First-principles data

We ran DFT-HSE06 on Br replacing Cl (BrCl) in trigonal InNa3Cl6 (1 out of 24) and found that its cell length a is 6.976 angstrom, its lattice constant c is 12.57 angstrom, its avg. dopant–NN distance (4 neighbors) is 2.895 angstrom and its atomic volume change ΔΩ/Ω_0 is 0.802 %.
When YbCsS2 (space group R-3m) is calculated with DFT-HSE06, the cell length a is 4.012 angstrom, the lattice constant c is 24.01 angstrom, the D_calc is 5.507 g/cm^3, the average nearest-neighbour interatomic distance is 2.907 angstrom and the shortest nearest-neighbor distance is 2.722 angstrom. Measurements on it find a = 4.022, c = 23.914 Å.